{"formula": "Sc4Zr5S9", "sg": "P-6m2", "case": "(20-23) surface", "xc": "r2SCAN+rVV10", "E_surf [J/m²]": 1.60}
{"formula": "tetragonal W5Si", "sg": "P4/nmm, No. 129", "xc": "DFT (r2SCAN)", "volume [Å^3/atom]": 15.3}
{"formula": "TeO2", "sg": "P21/c", "experiment": "TeO2 (alpha-TeO2 (paratellurite), P41212): smallest direct gap 3.79 eV (powder, diffuse reflectance spectroscopy)", "xc": "hybrid DFT (HSE06)", "calculated Eg (direct) [eV]": 4.08}
{"formula": "NiCO3", "sg": "R-3c", "experiment": "formation enthalpy -162.5 kcal/mol (298 K)", "xc": "r2SCAN+U", "E_f [eV per atom]": -1.51}
{"formula": "trigonal CuAsTeSe", "sg": "P3m1, No. 156", "xc": "r2SCAN+rVV10", "E_f [eV per atom]": -0.02}
{"formula": "monoclinic SrY3HfN5", "sg": "C2/m, No. 12", "xc": "DFT (r2SCAN)", "calculated Eg (direct) [eV]": 0.69}
{"formula": "trigonal Al3B", "sg": "P-3m1, No. 164", "xc": "DFT (r2SCAN)", "volume [Å^3/atom]": 13.6}
{"formula": "triclinic Te2O4I", "sg": "P-1, No. 2", "xc": "r2SCAN+rVV10", "E_f [eV per atom]": -0.91}